tetragonal HfTi2Fe (P4/mmm)
functional: LDA
E_f: -0.22 eV atom⁻¹

orthorhombic Nb2MoSi6 (C222)
functional: PET-OMat-S (machine-learned potential)
E_f: -0.51 eV atom⁻¹

trigonal MgBeO2 (P3m1)
functional: SevenNet-l3i5 (machine-learned potential)
E_f: -2.51 eV atom⁻¹

TaNbO4 (Pmmm)
functional: rSCAN
remark: doubtful: it includes the strain energy of another functional's geometry
E_f: -2.77 eV atom⁻¹

tetragonal AuCl (I41/amd)
functional: LDA
E_f: -0.25 eV atom⁻¹
experiment: formation enthalpy -35.2 kJ/mol (298 K)

demicheleite-(Cl) (BiSCl)
functional: LDA
remark: doubtful: it includes the strain energy of another functional's geometry
E_f: -0.81 eV atom⁻¹
experiment: formation enthalpy -207.5 kJ/mol (powder, 298 K, decomposition pressure measurements)

monoclinic MoReS4 (Cc), sheet, 1 layer
functional: LDA
remark: doubtful: it includes the strain energy of another functional's geometry
E_f: -0.80 eV atom⁻¹

hexagonal W3AlC2 (P63/mmc)
functional: PET-OMAD-S (machine-learned potential)
E_f: 0.05 eV atom⁻¹

GaBNSb (R3m)
functional: LDA
remark: doubtful: it includes the strain energy of another functional's geometry
E_f: -0.07 eV atom⁻¹

K2TaBiO6 (Fm-3m)
functional: WC
E_f: -1.96 eV atom⁻¹

WC-type NbN
functional: GGA-PBE
remark: doubtful: it includes the strain energy of another functional's geometry
E_f: -1.12 eV atom⁻¹
experiment: NbN (phase not stated): formation enthalpy -59 kcal/mol (298 K)

monoclinic TaTi2Se6 (C2/m)
functional: rVV10
E_f: -0.97 eV atom⁻¹

orthorhombic ScInN2 (Pmm2)
functional: SevenNet-l3i5 (machine-learned potential)
E_f: -0.81 eV atom⁻¹

Ga2AlAs3 (Imm2)
functional: r²SCAN+D3(BJ)
remark: doubtful: it includes the strain energy of another functional's geometry
E_f: -0.49 eV atom⁻¹

Si2COS (Cc)
functional: SevenNet-l3i5 (machine-learned potential)
E_f: -0.88 eV atom⁻¹

α-SnS (Pnma)
functional: GGA-PBE
E_f: -0.44 eV atom⁻¹
experiment: formation enthalpy -100 kJ/mol, or -0.52 eV per atom

trigonal Sn3C2Ge (P3m1)
functional: r²SCAN
remark: doubtful: it includes the strain energy of another functional's geometry
E_f: 0.73 eV atom⁻¹

rhombohedral Ge3SnSi2N8 (R-3m)
functional: PBE+D3(BJ)
remark: doubtful: it includes the strain energy of another functional's geometry
E_f: -0.33 eV atom⁻¹

monoclinic InSe
functional: PBE+D3(BJ)
E_f: -0.48 eV atom⁻¹
experiment: InSe (rhombohedral, R3m): formation enthalpy -118 kJ/mol (298 K)

In3Al3P2Sb4 (Cm)
functional: r²SCAN
remark: doubtful: it includes the strain energy of another functional's geometry
E_f: -0.24 eV atom⁻¹

monoclinic TiTaC2 (P2/m)
functional: PET-OMAD-S (machine-learned potential)
E_f: -0.89 eV atom⁻¹

triclinic In3GaSe4 (P1)
functional: PBE+D3(BJ)
E_f: -0.48 eV atom⁻¹

antifluorite K2PtCl6
functional: SCAN
remark: doubtful: it includes the strain energy of another functional's geometry
E_f: -1.50 eV atom⁻¹
experiment: formation enthalpy -1239 kJ/mol, or -1.427 eV/atom (298 K)

monoclinic GdYIn2O6 (Cm)
functional: SevenNet-0 (machine-learned potential)
E_f: -2.49 eV atom⁻¹

hexagonal KNaAu4 (P63mc)
functional: GGA-PBE
E_f: -0.32 eV atom⁻¹

rhombohedral Ba4HgCdSn2 (R-3m)
functional: r²SCAN+rVV10
E_f: -0.70 eV atom⁻¹

orthorhombic WMoSe4 (Pmmn), sheet, 1 layer
functional: WC
remark: doubtful: it includes the strain energy of another functional's geometry
E_f: -0.65 eV atom⁻¹

WMoSO3 (Amm2)
functional: GGA-PBEsol
E_f: -1.49 eV atom⁻¹

orthorhombic CeFeNiSi (Cmcm)
functional: PET-OMat-S (machine-learned potential)
E_f: -0.57 eV atom⁻¹

SrAg2Au3 (Cmmm)
functional: GGA-PBE
E_f: -0.40 eV atom⁻¹

monoclinic ZrPtSb2Br2 (Pm)
functional: rVV10
E_f: -0.63 eV atom⁻¹

monoclinic ScSb3Se2Te4 (Pm)
functional: r²SCAN+rVV10
remark: doubtful: it includes the strain energy of another functional's geometry
E_f: -0.55 eV atom⁻¹